Compound, Space group, Case, experimental value, Theory, Remark, Result
Ba2BiTaO6 (barium bismuth tantalum oxide), "Amm2, No. 38", -, -, PBEsol, -, volumetric mass density 7.572 g/cm^3; average distance from each atom to its closest neighbor 2.149 Å; cell parameter a 8.310 Å; b-axis length 6.278 Å; c-axis lattice parameter 6.395 Å; average nearest-neighbor distance at the 3-coordinate Ba site 2.784 Å
chalcopyrite CuInSe2, "I-42d, No. 122", (100)-plane biaxial strain: +2.4%, -, LDA, -, strain energy 4.893 meV atom⁻¹; mean in-plane stress σ_∥ (positive = tensile) 1.348 GPa
TiTaW2 intermetallic, "Pmmm, No. 47", -, -, PET-OMAD-S (machine-learned potential), without LO-TO splitting, highest Γ-point phonon frequency 282 cm^-1
IrCo2, Immm, +4.5% biaxial strain in the (010) plane, -, WC, -, net magnetization 0.00 μB per atom
NbMnN (niobium manganese nitride), "I-4m2, No. 119", with the lattice vectors of VMnN, -, r2SCAN, -, net magnetization 0.58 μB per atom
CNNb2, "P3m1, No. 156", uniaxially strained by +1.2% along [1-100], -, optB88-vdW, -, density of states within about 0.2 eV of the Fermi energy 0.695 states/eV per atom; ⟨v_F⟩ 3.700 10⁵ m/s
GaMn intermetallic, "Pm-3m, No. 221", -, -, RPBE, not the ground state, enthalpy of formation -0.04 eV per atom
AlSc4InN6 (aluminum scandium indium nitride), "C2/m, No. 12", -, -, PBE, doubtful: it includes the strain energy of another functional's geometry, enthalpy of formation -1.59 eV per atom
K2Bi2Cr2O7, C2/m, -, -, PBE+U, -, cell parameter a 10.14 Å; b-axis length 6.375 Å; c-axis lattice parameter 8.283 Å; β angle of the conventional unit cell 91.00 °
NaCuAl2O4 (sodium copper aluminum oxide), "P-6m2, No. 187", -, -, PBE, -, V/N 10.8 Å^3/atom
Cl8SbTa, "P2, No. 3", -, -, LDA, doubtful: it includes the strain energy of another functional's geometry, enthalpy of formation -1.33 eV per atom
GeS, -, "two-dimensional structure, ε_biax = -1% in plane", -, HSE06@PBE, -, calculated minimum direct band gap 2.519 eV
h-BN, P63/mmc, -0.8% uniaxial strain along [1-100], -, rev-vdW-DF2, -, frequency of the lowest Γ-point optical mode (negative values denote imaginary frequencies) 36.27 cm^-1
CdI2-type Br2Mg, -, (0001)-plane biaxial strain: +0.5%, -, PBE+D3(BJ), -, static dielectric constant 6.3
Ca2NbSnO6 (calcium niobium tin oxide), "Pmm2, No. 25", -, -, PBE, -, density of states within about 0.2 eV of the Fermi energy 0.223 states/eV per atom
Mn2NiS2Se, P3m1, -2% biaxial strain in the (11-20) plane, -, PBEsol, -, V/N 14.7 Å^3/atom
AlAsB5N5, "Cm, No. 8", -, -, PBE+D3(BJ), -, enthalpy of formation -0.86 eV per atom
CdZn3Te4 (cadmium zinc telluride), "P3m1, No. 156", +2.4% biaxial (0001) strain at constant perpendicular cell length, -, PBEsol, -, hole effective mass m_h* harmonically averaged over directions 0.199 m_0; strain energy 10.34 meV atom⁻¹; mean in-plane stress σ_∥ (positive = tensile) 2.355 GPa
NbP (niobium phosphide), "P-6m2, No. 187", -, -, optB88-vdW, -, density of states within about 0.2 eV of the Fermi energy 0.311 states/eV per atom
O6SbSr2V, "Pm, No. 6", -, -, SevenNet-l3i5 (machine-learned potential), -, V/N 16.2 Å^3/atom
In2GaAlSb4 (indium gallium aluminum antimonide), "R3m, No. 160", -, -, PBE, without LO-TO splitting, highest Γ-point phonon frequency 300 cm^-1
AlInGa6Sb8 (aluminum indium gallium antimonide), "F-43m, No. 216", at p = 0.5 GPa, -, r2SCAN, -, V/N 29.4 Å^3/atom
S2SeSn3, "P-3m1, No. 164", uniaxially strained by +0.5% along [11-20], -, r2SCAN, -, V/N 25.3 Å^3/atom
4Hb-TaSe2, P63/mmc, -1.2% biaxial strain in the (0001) plane, unstrained TaSe2 (P63/mmc): volume 21.75 Å³/atom (diffraction), PBE+D3(BJ), -, V/N 20.4 Å^3/atom
LiTa3O8, Pmmn, -, -, HSEsol, -, calculated band gap 4.48 eV
hexagonal diamond Si, P63/mmc, +1.5% biaxial strain in the (0001) plane, -, MACE-MPA-0 (machine-learned potential), -, frequency of the lowest Γ-point optical mode (negative values denote imaginary frequencies) 143.0 cm^-1
NaO, P-62m, -, -, r²SCAN+rVV10, -, calculated band gap 2.42 eV
CoNiSn2 intermetallic, "Pnnm, No. 58", -, -, PET-OMat-S (machine-learned potential), -, shear modulus (VRH average) 44.07 GPa; polycrystalline Young's modulus (Hill) 116.9 GPa
rhombohedral Bi2Se3, "R-3m, No. 166", (0001)-plane biaxial strain: +1.6%, -, PBE+D3(BJ), -, strain energy 3.577 meV atom⁻¹; mean in-plane stress σ_∥ (positive = tensile) 1.260 GPa
Mo2CoS4 (molybdenum cobalt sulfide), "C2/m, No. 12", (001)-plane biaxial strain: +1.5%, unstrained Mo2CoS4 (C2/m): volume 15.82 Å³/atom (diffraction), GFN1-xTB (tight binding), -, V/N 16.3 Å^3/atom
ZrCrN2 (zirconium chromium nitride), "P-6, No. 174", -, -, PBEsol, doubtful, V/N 10.4 Å^3/atom
Fe2CoNi intermetallic, "P4/mmm, No. 123", -, -, PBE, -, net magnetization 1.98 μB per atom